1. Ti3Ta2Nb3C4 [P3m1], +2.4% biaxial strain in the (0001) plane: r²SCAN volume 14.2 A^3/atom
2. BiSbSeTe₂ [R3m, #160], (0001) plane strained biaxially by +3.6%: PBEsol+D3(BJ) volume 30.6 A^3/atom
3. Ag-In-Sn compound Ag₆InSn [P4/mmm, #123]: SevenNet-0 (machine-learned potential) volume 19.3 A^3/atom
4. LiZr2NiIn [Cmmm], -0.5% biaxial strain in the (001) plane: MACE-MPA-0 (machine-learned potential) volume 18.6 A^3/atom
5. ordered W₀.₅Mo₀.₅O₃ [P6/mmm, #191]: DFT-LDA volume 14.8 A^3/atom
6. L21 MnCo₂Ti: PET-OMat-S (machine-learned potential) volume 12.5 A^3/atom
7. Ta₂O₅ (tantalum oxide) [Cmmm, #65]: PET-MAD-S 1.6 (machine-learned potential) volume 13.8 A^3/atom [expt.: Ta2O5 (Pmmm): volume 12.73 Å³/atom (diffraction)]
8. Li-Ag compound Li₂Ag [P6/mmm, #191]: GGA-PBEsol volume 15.6 A^3/atom
9. Sc₄In₃N₇ (scandium indium nitride) [R3̄m, #166], R3̄m atomic arrangement with 14% mixed pairs: GGA-PBEsol volume 11.9 A^3/atom
10. ZrSc₂As₂S₂ [Pmmm, #47]: GGA-PBEsol volume 20.6 A^3/atom
11. In₂O₃ (indium oxide) [R3̄c, #167], pressurized to 15 GPa: GGA-PBEsol volume 11.7 A^3/atom [expt.: In2O3 (R-3c) at ambient pressure: volume 12.61 Å³/atom (diffraction)]
12. InVC2 [P3m1], +1% uniaxial strain along [0001]: GGA-PBE volume 14.1 A^3/atom